Computed values

Formula; Symmetry; Case; measured; Theory; Remark; Result
alpha-TeO2; P41212, no. 92; (110)-plane biaxial strain: -2%; unstrained TeO2 (alpha-TeO2 tetragonal, P41212): highest zone-centre phonon 784 cm⁻¹ (single crystal, polarized Raman); DFT (PBEsol); without LO-TO splitting; highest optical phonon frequency at Γ 720 cm^-1
MnNi2Al; Fm-3m; -; -; HSE06 hybrid DFT; -; cell volume per atom 12.5 Å³ per atom
hexagonal ZrTiCSe; P-6m2, no. 187; -; -; MACE-MPA-0 (machine-learned potential); -; B0 149 GPa
trigonal Nb2SnS3Se3; P3m1, no. 156; -; -; DFT-LDA; -; density of states N(E) averaged over approximately EF ± 0.2 eV 0.497 states/eV per atom
monoclinic CdSbCl; P21/m, no. 11; -; -; SCAN+rVV10; -; formation energy per atom -0.64 eV atom⁻¹
monoclinic ordered Sr2TeBr1.5Cl0.5; Cm, no. 8; -; -; r²SCAN+D3(BJ); doubtful; electron band mass 0.49 m0
tetragonal ordered Mg0.5Zn0.5S; I-42d, no. 122; at a pressure of 3 GPa; -; r2SCAN meta-GGA; -; volumetric change -3.949 %
orthorhombic Zr2AlSiGe; Imm2, no. 44; -; -; r2SCAN meta-GGA; -; cell volume per atom 17.7 Å³ per atom
orthorhombic LaInO3; Pnma, no. 62; -; volume 13.97 Å³/atom (295 K, diffraction); SevenNet-0 (machine-learned potential); -; cell volume per atom 14.5 Å³ per atom
Cs2PbCl2At2; I4/mmm; -; -; BEEF-vdW; -; cell volume per atom 49.1 Å³ per atom
monoclinic ordered Cd0.75Zn0.25Se; Cm, no. 8; -; -; MACE-MPA-0 (machine-learned potential); -; B0 43 GPa
antifluorite Mg2Si; -; -; smallest direct gap 2.17 eV; HSE12; -; calculated lowest direct band-gap energy E_dir 2.791 eV
tetragonal Ba4SrAu2O8; I4/mmm, no. 139; -; -; DFT-LDA; doubtful: it includes the strain energy of another functional's geometry; formation energy per atom -2.27 eV atom⁻¹
monoclinic Ba2ZnAsSb; P21/m, no. 11; -; -; DFT (PBEsol); doubtful: the gap is so narrow that the bands may be inverted; electron band mass 0.25 m0
tetragonal ordered Cs0.5K0.5MgSb0.25As0.75; I4mm, no. 107; (001)-plane biaxial strain: +0.75%; -; PBEsol+D3(BJ); -; "energy relative to the unstrained structure 0.491 meV atom⁻¹; mean in-plane stress (negative in compression) 0.450 GPa"
orthorhombic GaAsO4; Cmmm, no. 65; -; GaAsO4 (P3121): formation enthalpy -240.6 kcal/mol (298 K); SevenNet-0 (machine-learned potential); -; formation energy per atom -1.46 eV atom⁻¹